Computed values

crystal  symmetry  system  functional  remark  result  lab value
orthorhombic B8NbTi2Zr  Cmmm, no. 65  -  PET-OMat-S (machine-learned potential)  -  transverse speed of sound in a polycrystal 6.424 km/s; elastic Debye temperature 1002 K  -
MgCN2  R-3m  neutral O interstitial, 32-atom cell, from the pure elements  MACE-MPA-0 (machine-learned potential)  -  formation energy 0.99 eV  -
tetragonal AuCoPb4 (1 0 0)  I422, no. 97  t_film = 10.3 Å  DFT-LDA  -  density of states within about 0.2 eV of the Fermi level 0.752 states/eV per atom  -
Sn2GeSi5  Cm  -  AM05  -  theoretical gap between filled and empty levels 0.000 eV  -
Zr6CN3  R3  O substituting for N (site 3 of 3), 1 in 12  r²SCAN  -  density of states within about 0.4 eV of the Fermi level 0.494 states/eV per atom  -
monoclinic ordered Li2Ge0.5Si0.5S3 (0 1 0)  Cm, no. 8  t_film = 17.7 Å  GGA-PBE  -  mean distance to the nearest neighbour 2.247 Å; distance between the film's outermost nuclei 15.71 Å; shortest distance between two atoms 2.084 Å  -
monoclinic MgO3Zn2  C2/m, no. 12  -  rigid-ion Morse (force field)  -  volume 9.2 Å³/atom  -
rhombohedral sodium lanthanum oxide (11-20)  R-3m, no. 166  t_film = 5.4 Å  r²SCAN  -  surface energy 1.27 J/m2  -
2H-SSeW  -  free-standing 2D crystal, 3 ML  r2SCAN+rVV10  -  theoretical band gap 0.52 eV  SSeW (P3m1): optical gap = 1.9 eV (film, 1 layer, 0 K, photoluminescence)
cubic ordered CaTe0.25Se0.75  Pm-3m, no. 221  -  PET-MAD-S 1.6 (machine-learned potential)  -  volume 27.8 Å³/atom  -
rhombohedral ordered Sn0.25Si0.75 (11-20)  R3m, no. 160  12.2-Å-thick slab passivated with hydrogen  r²SCAN  -  electron affinity 3.56 eV  -
monoclinic ordered Sn0.5Ge0.5Se2  P2/m, no. 10  free-standing 2D crystal, 1-layer  PBE+D3(BJ)  -  electron affinity 5.49 eV  -
Cs3OCl  Pnma  (010) surface, 9.0 Å film  DFT-LDA  -  ionization potential 2.11 eV  -
AlInGa2Sb4  Pm  -  r²SCAN  doubtful: so small a gap may close between the k-points  theoretical band gap 0.10 eV  -
monoclinic ordered Sn0.5GeSi1.5N4  C2, no. 5  Ga dopant on a Si site (GaSi) (site 2 of 2), substituted fraction x = 1/6  PBE+D3  -  net spin moment of the cell 1 μB; largest spin moment on one atom 0.606 μB  -
Zn2PBr  R3m  -  PET-OMAD-S+D3(BJ) (machine-learned potential)  without LO-TO splitting  highest zone-center phonon 371 cm-1  -